DFT results

When MgAg2 (Fd-3m) is calculated with EAM (force field), the bulk modulus is 79 GPa. When O substituting for N (site 2 of 2) in Zr4CN3 (R-3m) (8.33% O) is calculated with GGA-PBEsol, the cell length a is 3.245 Å, the unit-cell edge length c is 31.68 Å, the ⟨dNN⟩ (dopant site, 6-fold coordination) is 2.341 Å and the volume change per atom is 0.066 %. When HfTe2 (P-3m1) is calculated with PBE+D3(BJ), the ΔHf is -0.82 eV/atom. When VSiC2 (P3m1) is calculated with GGA-PBEsol, the computed E_gap is 0.00 eV. When 2H-WSSe (P63mc) is calculated with PBE+D3(BJ), the atomic volume is 18.5 Å³/atom. We ran r²SCAN+SOC on the Se(S) defect in Pd4S (P-42_1c) (substitution level 1/8) and found that its electronic density of states near the Fermi level (within about 0.4 eV) is 0.549 states/eV per atom. When Cu2AlGaO4 (11-20) (P-3m1) (film 5.9 angstroms in thickness) is calculated with GGA-PBE, the avg. NN distance rNN is 1.841 Å, the separation of the film's two opposite outermost atomic planes is 4.735 Å and the min. internuclear distance is 1.780 Å. When SnO2 (0001) (P3_221) (film 6.3 angstroms in thickness) is calculated with HSE, the computed minimum vertical band gap is 2.973 eV. Experiment gives bulk SnO2 (rutile, P42/mnm) a band gap of 3.8 eV (powder, UV-vis-NIR diffuse reflectance). We ran GFN1-xTB (tight binding) on Si3CGe2 (Cm) and found that its electronic density of states near the Fermi level (within about 0.4 eV) is 0.059 states/eV per atom. When ZrTiSi2 (100) (Pmn2_1) (film 9.2 angstroms in thickness) is calculated with DFT-LDA, the work function φ is 3.69 eV. When a sheet of W2S3Se (Cm) (layer number N = 1) is calculated with r²SCAN (remark: doubtful), the ionization potential is 5.51 eV. We ran r²SCAN on TiRuO4 (010) (Cmmm) (film 10.0 angstroms in thickness) (remark: doubtful) and found that its work function φ is 5.91 eV. We ran GGA-PBEsol on the Fe(Mn) defect (site 1 of 2) in tetragonal spinel Mn3O4 (substitution level 1/12) and found that its total magnetic moment per cell is 12.92 μB and its maximum site-projected spin moment is 4.043 μB. We ran GGA-PBE on In2GaAlO6 (R3) and found that its computed largest eigenvalue gap in the neighborhood of the Fermi level is 1.854 eV and its computed ε(lowest unoccupied) − ε(highest occupied) is 1.854 eV. We ran GGA-PBEsol on the N(O) defect (site 3 of 6) in HfWO5 (Pmm2) (with 5% nitrogen) and found that its total magnetic moment per cell is 0.992 μB and its maximum site-projected spin moment is 0.143 μB. When orthorhombic Cd2SnO4 (010) (film 14.9 angstroms in thickness) is calculated with HSE06@PBE, the computed E_gap is 1.93 eV. When the C(N) defect (next to 2 Nb and 4 Ta) in TaNbN2 (Pmm2) (substitution level 1/16) is calculated with DFT-LDA, the cell length a is 2.847 Å, the b lattice parameter is 2.922 Å, the unit-cell edge length c is 5.064 Å, the ⟨dNN⟩ (dopant site, 6-fold coordination) is 2.208 Å and the volume change per atom is 0.259 %. We ran GGA-PBE on Ir2Ni (0001) (P-3m1) (film 12.8 angstroms in thickness) and found that its specific surface energy is 1.99 J/m². When a neutral Zn vacancy (site 1 of 2) in Mg2CdZn2O5 (Cm) (30-atom cell) is calculated with DFT-LDA, the total magnetic moment per cell is 2 μB and the maximum site-projected spin moment is 0.389 μB. When the Br(S) defect in a sheet of TaS2 (biaxially strained in plane by +1%, doped at 1 in 24) is calculated with GGA-PBE, the cell length a is 3.373 Å, the vertical distance between the top and bottom atoms is 3.407 Å, the ⟨dNN⟩ (dopant site, 3-fold coordination) is 2.756 Å and the ΔA_atom/A_atom is 0.000 %. When a sheet of Sn2PtS2Se4 (Cm) (layer number N = 1) is calculated with PET-OMAD-S+D3(BJ) (machine-learned potential), the ΔHf is -0.29 eV/atom. We ran GGA-PBE on TiCoSi (P-62m) and found that its ΔHf is -0.79 eV/atom. We ran HSE06@PBE on Cd2ZnS2Se (100) (I-4m2) (film 6.1 angstroms in thickness) and found that its ionization potential is 6.23 eV. We ran PET-OMat-S (machine-learned potential) on the neutral V(S) defect in sulfohalite (Na6S2O8FCl) (36 atoms per supercell, pure elements as reference) and found that its E_form is 14.26 eV. We ran GGA-PBE on In2AlN3 (010) (Imm2) (film 20.3 angstroms in thickness) and found that its ionization potential is 5.09 eV. When a sheet of BiSbSe3 (R3m) (2 layers) is calculated with r²SCAN+rVV10 (remark: doubtful), the ionization potential is 5.47 eV. When Ca4Si5Ge3 (R3m) is calculated with AM05 (remark: doubtful: it includes the strain energy of another functional's geometry), the ΔHf is -0.42 eV/atom. When thortveitite-type Y2Si2O7 (110) (film 5.4 angstroms in thickness) is calculated with GGA-PBE, the conduction band minimum below the vacuum level is 2.32 eV. We ran GGA-PBE on Na5C3N6 (Im-3m) (remark: doubtful: the average over energy may be far from the value at the Fermi level itself, and can even change the other way) and found that its electronic density of states near the Fermi level (within about 0.4 eV) is 0.362 states/eV per atom. We ran GGA-PBEsol on the Ta(Mo) defect (next to 6 Mo and 2 W) in WMo3 (Immm) (with 16.7% tantalum) and found that its cell length a is 3.153 Å, its b lattice parameter is 4.457 Å, its unit-cell edge length c is 8.928 Å, its ⟨dNN⟩ (dopant site, 8-fold coordination) is 2.740 Å and its volume change per atom is 1.562 %. When SrHfZn4Sb4 (P2/m) is calculated with GGA-PBEsol, the electronic density of states near the Fermi level (within about 0.4 eV) is 0.374 states/eV per atom. We ran GGA-PBEsol on LaAg2 (110) (Imma) (film 4.0 angstroms in thickness) and found that its specific surface energy is 1.13 J/m².